Simulation summary

Th3P4-type Th<sub>3</sub>Sb<sub>4</sub>
functional: r2SCAN+rVV10
mean atomic volume: 30.0 Å3/atom
measured: volume = 29.51 Å³/atom (diffraction)

Sb<sub>3</sub>Te<sub>7</sub> (I4/mmm, No. 139)
functional: r2SCAN+rVV10
mean atomic volume: 33.5 Å3/atom

Cu2ZrO5 (P-1)
functional: DFT-r2SCAN
mean atomic volume: 10.6 Å3/atom

NiPt<sub>7</sub> (Fm-3m, No. 225)
functional: DFT-r2SCAN
mean atomic volume: 14.9 Å3/atom

NiInC (Pm)
functional: DFT-r2SCAN
mean atomic volume: 15.2 Å3/atom

Ni<sub>2</sub>MoS<sub>5</sub> (P3m1, No. 156)
functional: r2SCAN+rVV10
mean atomic volume: 16.4 Å3/atom

BeP<sub>2</sub>S<sub>6</sub> (I-42d, No. 122)
functional: DFT-r2SCAN
mean atomic volume: 21.0 Å3/atom

Ta<sub>2</sub>VO<sub>7</sub> (Pnna, No. 52)
functional: r2SCAN+U+rVV10
mean atomic volume: 11.2 Å3/atom

CuCoO(AsO<sub>4</sub>) (P-1, No. 2)
functional: r2SCAN+U+rVV10
mean atomic volume: 11.8 Å3/atom

Ca<sub>3</sub>HfO<sub>5</sub> (P-1, No. 2)
functional: DFT-r2SCAN
mean atomic volume: 13.3 Å3/atom

BiCoMn2O6 (P42/n)
functional: r2SCAN+U+rVV10
mean atomic volume: 10.6 Å3/atom

Cu4SnTe4 (R3m)
functional: r2SCAN+rVV10
mean atomic volume: 25.3 Å3/atom

orthorhombic zinc tin nitride (Pna2<sub>1</sub>, No. 33)
functional: r2SCAN+rVV10
mean atomic volume: 13.3 Å3/atom

Hf<sub>2</sub>Ni<sub>5</sub>N (Cmcm, No. 63)
functional: DFT-r2SCAN
mean atomic volume: 12.1 Å3/atom

Si<sub>3</sub>B<sub>4</sub> (P-1, No. 2)
functional: DFT-r2SCAN
mean atomic volume: 12.4 Å3/atom

LiCuMnSnO4 (I-4)
functional: r2SCAN+U
mean atomic volume: 12.8 Å3/atom

AgGeSb<sub>2</sub> (Cc, No. 9)
functional: r2SCAN+rVV10
mean atomic volume: 25.6 Å3/atom

HfMo<sub>3</sub>O<sub>6</sub> (P-1, No. 2)
functional: DFT-r2SCAN
mean atomic volume: 11.8 Å3/atom

Cu<sub>2</sub>MoO<sub>5</sub> (I4<sub>1</sub>/a, No. 88)
functional: r2SCAN+U
mean atomic volume: 11.7 Å3/atom

Co3Pt2O7 (P3)
functional: DFT-r2SCAN
mean atomic volume: 9.8 Å3/atom

TiSnO<sub>2</sub> (P2<sub>1</sub>/m, No. 11)
functional: r2SCAN+U+rVV10
mean atomic volume: 15.2 Å3/atom

YZr2Se (P4/nmm), no spin
functional: DFT-r2SCAN
mean atomic volume: 24.1 Å3/atom

MnAl<sub>3</sub>Ge (Cm, No. 8)
functional: DFT-r2SCAN
mean atomic volume: 15.2 Å3/atom

TiAlB4 (Immm)
functional: DFT-r2SCAN
mean atomic volume: 8.5 Å3/atom

Ti2RuO (P-6m2)
functional: DFT-r2SCAN
mean atomic volume: 12.3 Å3/atom

Fe<sub>3</sub>N<sub>2</sub>S (Cmc2<sub>1</sub>, No. 36)
functional: DFT-r2SCAN
mean atomic volume: 13.1 Å3/atom

ZnScNb<sub>2</sub>N<sub>5</sub> (Cmcm, No. 63)
functional: DFT-r2SCAN
mean atomic volume: 11.0 Å3/atom

BaSrY<sub>2</sub>S<sub>5</sub> (Pbam, No. 55)
functional: DFT-r2SCAN
mean atomic volume: 26.8 Å3/atom

YCuNiS<sub>4</sub> (P-1, No. 2)
functional: r2SCAN+rVV10
mean atomic volume: 19.1 Å3/atom

GaAl2MoTe6 (P1)
functional: r2SCAN+rVV10
mean atomic volume: 30.0 Å3/atom

NaGaSn<sub>7</sub> (P3m1, No. 156)
functional: r2SCAN+rVV10
mean atomic volume: 30.8 Å3/atom

bismuth diselenide (BiSe<sub>2</sub>) (C2/m, No. 12)
functional: r2SCAN+D4
mean atomic volume: 30.4 Å3/atom